{"compound": "InGeSbO6", "space_group": "P312", "method": "r2SCAN", "mass per unit volume [g/cm^3]": 6.60, "signed distance to the hull of all other phases (positive above) [meV/atom]": 14, "E_coh [eV atom⁻¹]": 4.62}
{"compound": "tetragonal RaAcGaO4", "space_group": "I4mm, No. 107", "method": "r2SCAN", "shear modulus [GPa]": 54, "Young's modulus of elasticity [GPa]": 142}
{"compound": "TlBiO2", "space_group": "P2/c", "method": "G0W0@r2SCAN", "calculated Eg,dir − Eg (G0W0, no excitonic effects) [eV]": 0.16}
{"compound": "trigonal ZrSnBr6", "space_group": "P312, No. 149", "system": "neutral V_Br defect, Br-rich growth conditions", "method": "r2SCAN+rVV10", "defect formation energy [eV]": 2.74}
{"compound": "orthorhombic Bi2WO6", "space_group": "Aea2, No. 41", "measured": "Bi2WO6 (Pca21): formation enthalpy = -1441 kJ/mol (oxide-melt solution calorimetry)", "method": "r2SCAN", "E_f [eV atom⁻¹]": -1.84}
{"compound": "Mn2B", "space_group": "I4/mcm", "system": "no spin", "measured": "Mn2B (I4/mcm): volume = 9.29 Å³/atom (diffraction)", "method": "PBE", "atomic volume [Å³/atom]": 8.8}
{"compound": "monoclinic KNdCuO3", "space_group": "C2/m, No. 12", "method": "r2SCAN", "remark": "4f moments left out", "net spin moment [μ_B/atom]": 0.00}
{"compound": "orthorhombic Li2CdCl4", "space_group": "Pbam, No. 55", "method": "r2SCAN+rVV10", "calculated energy gap [eV]": 4.69}